| compound | symmetry | system | measured | method | remark | ionization potential [eV] |
|---|---|---|---|---|---|---|
| GaSe | - | sheet, under +2% of biaxial strain in its plane | - | PBE+D3 | - | 5.78 |
| Sb4S3Te3 | - | sheet | - | r2SCAN+D3(BJ) | - | 5.44 |
| Sc2GaN3 | I4/mmm, No. 139 | (001) surface, 19.7 Å film | - | PBEsol | - | 3.53 |
| Hf2SnS6 | - | isolated sheet | - | LAK | - | 7.09 |
| wurtzite ZnO | P63mc | (10-10) surface, 8.5 Å film | ionisation energy 7.82 eV ((10-10) face) | HSE06@PBE | - | 7.36 |
| Ga3Sc2AlN6 | P31m, No. 157 | (10-10) surface, 4.9 Å film | - | PBE | - | 4.22 |
| ordered BiBr0.5I2.5 | Cm, No. 8 | isolated sheet, 1 layer | - | HSEsol | doubtful | 7.20 |
| Ge2N2O | Cmc21, No. 36 | (010) surface, 5.8 Å film | - | HSE06@PBE | - | 7.27 |
| InGaSeTe | Cm | sheet, 3 layers | - | HSE06@PBE | doubtful | 5.48 |
| claudetite I (As2O3) | - | isolated sheet, 2 layers | - | PBE+D3(BJ) | - | 6.02 |
| antifluorite Li2S | Fm-3m | (111) surface, 9.9 Å film | - | HSE06@PBE | - | 5.33 |
| AlOCl | Pmmn, No. 59 | isolated sheet, 3 layers | - | LDA | - | 7.89 |
| Cd2Zn3S4Te | R3m | (11-20) surface, 8.1 Å film | - | revPBE+D3 | - | 5.22 |
| WS2 | - | isolated sheet | - | PBEsol | - | 5.74 |
| Li2FCl | P3m1, No. 156 | (11-20) surface, 10.7 Å film | - | RPBE | - | 7.24 |
| Rb2S3 | Cmc21, No. 36 | (100) surface, 7.4 Å film | - | PBE+D3(BJ) | - | 4.48 |